Computed values

Task: estimate the HSE12+SOC result for ordered Hg0.4Zn0.6S0.4Te0.6 [Imm2] (uniaxial strain ε = +2% along [100]).
Answer: theoretical energy gap 0.88 eV

Task: estimate the DFT-LDA result for Ga6 Hf1 Y1 [P4/mmm].
Answer: theoretical energy gap 0.00 eV

Task: estimate the MN15-L result for Li2O [Fm-3m] (-4.5% biaxial strain in the (110) plane).
Answer: theoretical energy gap 5.37 eV
Experimentally, unstrained Li2O (Fm-3m) has a band gap of 8.0 eV.

Task: estimate the DFT-LDA result for Al1 Ca3 Mg2 [P4/mmm].
Answer: theoretical energy gap 0.00 eV

Task: estimate the DFT-LDA result for Nb1 Rh2 Zn1 [Immm].
Answer: theoretical energy gap 0.00 eV

Q: What does HSE06 hybrid DFT give for Ca1 Ge2 Ir2 [I4/mmm]?
A: The theoretical energy gap is 0.00 eV.

Task: estimate the HSE06 hybrid DFT result for Tl2HSeBr [P21/m] (+1.2% biaxial strain in the (001) plane).
Answer: theoretical energy gap 2.24 eV

Task: estimate the r2SCAN meta-GGA result for N1 Ti2 [Pmmn] (in the unit cell of Mo2N).
Answer: theoretical energy gap 0.00 eV

Task: estimate the PBEsol+DMFT result for Nb2 W3 [R-3m].
Answer: theoretical energy gap 0.00 eV

Q: What does DFT-LDA give for Hf1 In1 Mg2 [C2/m]?
A: The theoretical energy gap is 0.00 eV.

Q: What does HSE06 hybrid DFT give for Ni2 O6 Sb1 Sc1 [R3] (biaxial ε_∥ = -1.5%, (11-20) plane) (remark: not the ground state)?
A: The theoretical energy gap is 4.25 eV.

Q: What does DD-RSH-CAM+SOC give for Ba2 Be1 N2 [I4/mmm] (uniaxial strain ε = -1.5% along [100])?
A: The theoretical energy gap is 2.05 eV.